Simulation summary

| formula | space group | system | theory | remark | result | measured |
|---|---|---|---|---|---|---|
| BeHo5Ni3 | C2/m | - | r²SCAN | - | mass density 8.95 g/cm³; E_hull (compound itself excluded from the hull) 31 meV atom⁻¹; DOS at the Fermi level 0.76 per eV per atom | - |
| GaMgO5P | C2/m | - | r²SCAN | - | volume 11.8 Å³/atom | - |
| GdHO2 | Pmn21 | - | r2SCAN+rVV10 | - | mass density 7.01 g/cm³; E_hull (compound itself excluded from the hull) 31 meV atom⁻¹; energy of cohesion 5.88 eV per atom | - |
| Cl2O11Ti3W2 | P1 | - | r2SCAN+rVV10 | - | mass density 4.91 g/cm³; E_hull (compound itself excluded from the hull) 37 meV atom⁻¹; energy of cohesion 6.31 eV per atom | - |
| SeV | P63/mmc | double counting: following, kelvin: 600 | PBEsol+DMFT at 600 K, paramagnetic | - | paramagnetic DMFT band gap 0.8 eV; maximum persistent local magnetic moment along one axis in the paramagnetic state (DMFT) 2.9 Bohr magnetons; largest instantaneous local magnetic moment along one axis from DMFT 3.05 Bohr magnetons | - |
| CrS | R3m | - | r²SCAN | - | net magnetic moment μ 0.00 Bohr magnetons per atom | - |
| O9P2SiV | P4/ncc | - | r2SCAN+U | - | bulk modulus 36 GPa | - |
| OTi9 | P-1 | - | GGA-PBE | - | mass density 4.64 g/cm³; energy of cohesion 5.62 eV per atom; DOS at the Fermi level 1.02 per eV per atom | - |
| CuGaSe4Si | I-4 | - | HSE06 with spin-orbit coupling | - | computed bandgap 2.58 eV | - |
| KTe | I4/mcm | - | r²SCAN | - | formation enthalpy -1.00 eV per atom | - |
| EuFN3 | P4/nmm | - | r²SCAN | the magnetic order is undecided | largest atomic magnetic moment 6.72 Bohr magnetons; volume magnetization μ_0M 1.18 T; energy by which FM order is favored over the best competing order 0.0 meV per magnetic atom | - |
| CsLi2N12Na | C2 | - | r²SCAN | - | net magnetic moment μ 0.00 Bohr magnetons per atom | - |
| NaO6TaW | I4/mmm | - | r²SCAN | - | volume 12.9 Å³/atom | - |
| MgO4V3 | R3m | - | r2SCAN+U | - | volume 9.9 Å³/atom | - |
| Co2H6LiNb | Fm-3m | no spin | r²SCAN | - | formation enthalpy -0.06 eV per atom | - |
| Al3O6Rh | R3 | start: r²SCAN | GW (G₀W₀@r2SCAN) | - | computed bandgap 4.92 eV | - |
| BaLu2O6Yb2 | Cmcm | - | r²SCAN | - | formation enthalpy -3.39 eV per atom | - |
| NiP2Rb2 | Cmcm | - | r2SCAN+rVV10 | - | volume 24.9 Å³/atom | - |
| CaCs2F6V | Fm-3m | - | r2SCAN+U | - | bulk modulus 64 GPa | - |
| SiTe2Ti5 | I4/mcm | - | r²SCAN | - | bulk modulus 129 GPa | - |
| MgCd3B4O10 | P1 | - | r²SCAN | - | computed minimum direct band gap 3.29 eV | - |
| Bi2O6Te | P21/c | - | r²SCAN | - | mass density 8.92 g/cm³; energy of cohesion 3.92 eV per atom | - |
| CsF3Pb | P213 | - | r²SCAN | - | volume 23.3 Å³/atom | CsF3Pb (Pm-3m): volume = 21.77 Å³/atom (diffraction) |
| Li3O3Y | Pm-3m | - | HSE06 under pressure (with r2SCAN's cells and pressures) | - | HSE06 volume deformation potential of the minimum direct band gap 0.52 eV | - |
| BrI5Pd2 | Fdd2 | - | HSE | - | computed bandgap 0.38 eV | - |
| LaCu4Fe3O12 | Im-3 | - | r²SCAN | - | mass density 6.27 g/cm³; E_hull (compound itself excluded from the hull) 84 meV atom⁻¹; energy of cohesion 4.74 eV per atom; DOS at the Fermi level 0.22 per eV per atom | - |
| CoLi5N2 | P6/mmm | - | r²SCAN | - | mass density 2.30 g/cm³; energy of cohesion 3.19 eV per atom; DOS at the Fermi level 0.03 per eV per atom | - |
| ZrReTc | R3m | - | r²SCAN | - | volume 17.2 Å³/atom | - |
| FIn3O4 | C2/m | - | HSE | - | computed bandgap 2.45 eV | - |
| RbMgAlF6 | Imma | - | r²SCAN | - | mass density 3.37 g/cm³; E_hull (compound itself excluded from the hull) -20 meV atom⁻¹; energy of cohesion 4.99 eV per atom | - |
| Li4H(NH2)3 | Pmm2 | - | HSE | - | formation enthalpy -0.48 eV per atom | - |
| K4CdO2F2 | I4/mmm | - | r2SCANh | - | computed minimum direct band gap 3.14 eV; mass density 3.12 g/cm³ | - |